Formula	Space group	System	Functional	Volume [Å³/atom]	experiment
LuSiO	R3̄m, no. 166	-	optB88-vdW	16.5	-
In₅PAs₄	I4̄, no. 82	under an applied pressure of 3 GPa	PBEsol	26.2	-
AlYAu2	Fm-3m	-	r2SCAN	19.6	-
NbHfAgC	P2/m, no. 10	-	r2SCAN	15.9	-
BeNaSb	P4/nmm, no. 129	-	PBEsol	21.0	BeNaSb (P63/mmc): volume = 23.10 Å³/atom (diffraction)
A15 CoV₃	-	+2% biaxial strain parallel to (110)	r2SCAN	12.6	-
CdBi2S4	R-3m	-0.75% uniaxial strain along [1-100]	rev-vdW-DF2	24.4	-
PdCo₄	I4/mmm, no. 139	-0.75% biaxial strain parallel to (100)	PBEsol	11.3	-